1. WSeTe (Pnma): PET-OMAD-S+D3(BJ) (machine-learned potential) volume per atom 21 Å³/atom
2. Sb$_{2}$Te$_{3}$ (No. 62): MACE-MPA-0+D3(BJ) (machine-learned potential) volume per atom 32 Å³/atom; vs measured: Sb2Te3 (R-3m): volume = 31.24 Å³/atom (diffraction)
3. HfZr (P-6m2): SevenNet-0 (machine-learned potential) volume per atom 23 Å³/atom
4. Sc4InGa (P-6m2): MACE-MPA-0 (machine-learned potential) volume per atom 22 Å³/atom
5. Bi$_{2}$SeTe$_{2}$ (No. 160): PET-MAD-S 1.6+D3(BJ) (machine-learned potential) volume per atom 33 Å³/atom
6. BaPbSO$_{6}$ (No. 216): MACE-MPA-0 (machine-learned potential) volume per atom 17 Å³/atom
7. CsScCl3 (Pm-3m): PET-MAD-S 1.6 (machine-learned potential) volume per atom 27 Å³/atom; vs measured: CsScCl3 (P63/mmc): volume = 28.28 Å³/atom (diffraction)
8. InGaAl6 (Immm): DFT (PBEsol) volume per atom 18 Å³/atom
9. ordered Cs$_{0.5}$Li$_{0.5}$Br$_{0.75}$Cl$_{0.25}$ (No. 99): DFT (PBE) volume per atom 34 Å³/atom
10. Ti$_{2}$TaPd$_{3}$Si$_{2}$Ge (No. 6): DFT (PBEsol) volume per atom 15 Å³/atom
11. B$_{4}$P$_{3}$N (No. 215): DFT (PBE) volume per atom 10 Å³/atom
12. VSi$_{2}$ (No. 70): DFT (LDA) volume per atom 12 Å³/atom; vs measured: VSi2 (P6422): volume = 12.82 Å³/atom (diffraction)